{"formula": "α-quartz SiO2", "case": "+1% biaxial strain in the (0001) plane", "xc": "Vashishta (force field)", "average volume per atom [A^3/atom]": 12.8, "lab value": "unstrained SiO2 (P3221): volume = 12.57 Å³/atom (diffraction)"}
{"formula": "SnHfSi2O8", "sg": "Cmm2", "xc": "PBEsol", "lowest optical-branch frequency at the BZ center (negative for an imaginary mode) [cm-1]": 86.50, "direction-averaged optical dielectric constant": 4.202, "directionally averaged long-wavelength refractive index": 2.050}
{"formula": "tetragonal In2Hf", "sg": "P4/mmm", "xc": "PBEsol", "average volume per atom [A^3/atom]": 22.8}
{"formula": "triclinic HgAg2Br2I2", "sg": "P1", "xc": "r2SCAN", "average volume per atom [A^3/atom]": 35.1}
{"formula": "trigonal Hf3Se4Te2", "sg": "P-3m1", "xc": "rVV10", "lowest optical-branch frequency at the BZ center (negative for an imaginary mode) [cm-1]": 17.64}
{"formula": "triclinic SrCl4", "sg": "P-1", "xc": "PBEsol", "Θ_D (elastic) [K]": 133.1}
{"formula": "cubic Ir7Co", "sg": "Fm-3m", "xc": "WC", "theoretical E_gap [eV]": 0.00}
{"formula": "wurtzite AlSb", "case": "-0.75% biaxial strain in the (0001) plane", "xc": "DD-PBE0", "theoretical direct gap E_g,dir [eV]": 1.516, "lab value": "unstrained AlSb (F-43m): smallest direct gap = 2.22 eV (300 K, optical)"}
{"formula": "rhombohedral SnY2S", "sg": "R-3m", "case": "on the lattice of Y2GeS", "xc": "HSE06", "remark": "without LO-TO splitting", "highest phonon wavenumber at q = 0 (without LO–TO splitting) [cm-1]": 276}
{"formula": "orthorhombic NaNO2", "sg": "Imm2", "xc": "HSE06", "theoretical E_gap [eV]": 4.52, "lab value": "optical gap = 3.14 eV (293.15 K, optical absorption edge)"}
{"formula": "orthorhombic TlCs2Cl3", "sg": "Immm", "case": "+1.5% biaxial strain in the (001) plane, other dimensions held", "xc": "HSE06", "theoretical direct gap E_g,dir [eV]": 5.144, "energy difference ΔE with respect to the unstrained lattice [meV/atom]": 1.773, "half-trace of the in-plane stress tensor (compression negative) [GPa]": 0.451}
{"formula": "monoclinic NiCdSrK2S4", "sg": "Cm", "xc": "PBEsol+DMFT", "max. long-lived d moment (PM state) [μ_B]": 0.984, "largest instantaneous d-electron local moment [μ_B]": 1.252, "effective mass enhancement": 2.823}
{"formula": "trigonal YSbO2S", "sg": "P3m1", "xc": "RPA@r²SCAN", "heat of formation [eV per atom]": -2.21}
{"formula": "MgZn3STeSe2", "sg": "Pmm2", "xc": "DD-RSH-CAM", "theoretical E_gap [eV]": 2.47}
{"formula": "trigonal TaSnTiSe6", "sg": "P3m1", "case": "-1% biaxial strain in the (10-10) plane", "xc": "revTPSS", "density of states N(E) averaged over approximately E_F ± 0.2 eV [states/eV per atom]": 0.337}
{"formula": "monoclinic KO2F2", "sg": "C2/m", "xc": "PBEsol", "heat of formation [eV per atom]": -1.11}
{"formula": "orthorhombic TiAg2Na2S4", "sg": "C222", "xc": "HSE12s+SOC", "theoretical direct gap E_g,dir [eV]": 2.835, "harmonic mean of the directional hole effective masses [m₀]": 0.744}
{"formula": "TiAl3-type Ga3Nb", "xc": "HSE06", "average volume per atom [A^3/atom]": 15.7, "lab value": "volume = 15.65 Å³/atom (293 K, diffraction)"}
{"formula": "trigonal Ga2In4P3As3", "sg": "P3m1", "case": "at 2 GPa", "xc": "PBEsol", "remark": "without LO-TO splitting", "highest phonon wavenumber at q = 0 (without LO–TO splitting) [cm-1]": 369}
{"formula": "MgSc2Sn", "sg": "P4/mmm", "xc": "r2SCAN", "elastic constant C13 [GPa]": 55.08, "elastic constant C33 [GPa]": 99.76, "elastic constant C44 [GPa]": 61.11, "Voigt-Reuss-Hill Poisson ratio ν_VRH": 0.245, "isotropic aggregate V_P [km/s]": 5.303, "transverse wave speed c_T in a polycrystalline solid [km/s]": 3.081}
{"formula": "orthorhombic Hg2BeS3", "sg": "Imm2", "xc": "PBEsol", "harmonic mean of the directional hole effective masses [m₀]": 0.218, "isotropic shear modulus μ (Hill approximation) [GPa]": 24.96, "Hill Young's modulus E_H [GPa]": 66.84, "Voigt-Reuss-Hill Poisson ratio ν_VRH": 0.339, "isotropic aggregate V_P [km/s]": 3.906}
{"formula": "cubic PbRhTiLi", "sg": "F-43m", "case": "+0.5% uniaxial strain along [001]", "xc": "r2SCAN", "remark": "without LO-TO splitting", "highest phonon wavenumber at q = 0 (without LO–TO splitting) [cm-1]": 380}
{"formula": "cubic InTe", "sg": "Fm-3m", "case": "+2.4% biaxial strain in the (111) plane", "xc": "rSCAN", "remark": "doubtful", "energy difference ΔE with respect to the unstrained lattice [meV/atom]": 6.678}
{"formula": "orthorhombic AuPd4", "sg": "Immm", "case": "+0.5% biaxial strain in the (010) plane", "xc": "r2SCAN", "longest center-to-vertex distance in the Pd coordination polyhedron [Å]": 2.898, "strain along the (010) plane normal [%]": -0.858}